Simulation summary

Within r2SCAN+D3(BJ), Sn3S2Se4 [#156] is found to have a calculated VBM–CBM gap of 0.96 eV.
Within DFT (r2SCAN), BaCaHf2O6 [P4/mmm] is found to have a calculated VBM–CBM gap of 4.24 eV.
BaAl2HfO6 [#123] (at a pressure of 1.5 GPa) was studied in AM05, where its calculated VBM–CBM gap equals 2.01 eV.
Within DFT (PBEsol), BaSrTi2O6 [#160] ((0001) in-plane biaxial strain of +2%) is found to have a calculated VBM–CBM gap of 2.18 eV. In the lab, BaSrTi2O6 (alloy, Pm-3m) shows a band gap of 3.46 eV (film, optical absorption edge).